Simulation summary

| compound | symmetry | case | experimental value | functional | remark | top zone-centre optical mode [1/cm] |
|---|---|---|---|---|---|---|
| Hf2CrIn | P4/mmm | +0.8% uniaxial strain parallel to [100] | - | HSE06 | without LO-TO splitting | 238 |
| Ru2CuAl3 | P4/mmm | - | - | LDA | without LO-TO splitting | 384 |
| rock-salt quicklime | - | [110]–[001] shear strain: +3% | unstrained CaO (Fm-3m): highest zone-centre phonon 311 cm⁻¹ | PBEsol | without LO-TO splitting | 275 |
| RhSbSe | P213 | - | - | r2SCAN | without LO-TO splitting | 243 |
| Hf3TiSe5Te3 | P3m1 | at 2 GPa | - | r²SCAN+rVV10 | without LO-TO splitting | 290 |
| Hf2GeN | P63/mmc | +2.4% biaxial strain in the (0001) plane | - | SevenNet-l3i5 (machine-learned potential) | without LO-TO splitting | 403 |
| Hf2TaMoC4 | I4/mmm | - | - | PBEsol | without LO-TO splitting | 691 |
| TaNbGe | Fmmm | -1% uniaxial strain along [001] | - | HSE06 | without LO-TO splitting | 315 |
| Cu2ZnHfS4 | I-42m | - | - | optB88-vdW | without LO-TO splitting | 363 |
| Sc2AlGaN4 | C2/m | (001) biaxial strain, ε = -1.2% | - | r2SCAN | without LO-TO splitting | 695 |
| δ1-molybdenum mononitride | - | [1-100]–[11-20] shear strain: +2.25% | - | HSE06 | without LO-TO splitting | 526 |
| RhNi2Zn3 | P4/mmm | - | - | MACE-MPA-0 (machine-learned potential) | without LO-TO splitting | 206 |
| Zr3PtCu2Al3 | P-62m | - | - | HSE06 | without LO-TO splitting | 352 |
| In2Ga2PAs3 | R3m | (10-10) biaxial strain, ε = +3% | - | PBEsol | without LO-TO splitting | 301 |
| NbGa | Cmcm | (010) biaxial strain, ε = -1% | - | HSE06 | without LO-TO splitting | 313 |
| TaAlCo4 | F-43m | cell parameters taken from TaNiCo4 | - | r2SCAN | without LO-TO splitting | 401 |
| KCuC2 | P4/mmm | - | KCuC2 (P42/mmc): highest zone-centre phonon 1959 cm⁻¹ (powder, Raman) | rev-vdW-DF2 | without LO-TO splitting | 1943 |
| PbCdSSe | P63mc | - | - | r2SCAN | without LO-TO splitting | 281 |
| Ag4TiTe4 | I-42m | (110) biaxial strain, ε = -1.5% | - | r2SCAN | without LO-TO splitting | 254 |
| LiGaSeS | I212121 | -0.75% biaxial strain in the (001) plane | - | HSEsol | without LO-TO splitting | 383 |
| Sr3Zn2P4 | C2/m | - | - | r2SCAN | without LO-TO splitting | 418 |
| Mg2ZnCdTe4 | Pm | +1.2% biaxial strain in the (001) plane | - | r2SCAN | without LO-TO splitting | 256 |
| NiAs-type scandium monotelluride | - | (11-20) biaxial strain, ε = +2% | - | MACE-MPA-0 (machine-learned potential) | without LO-TO splitting | 166 |
| NaInGeF6 | P312 | - | - | r2SCAN | without LO-TO splitting | 595 |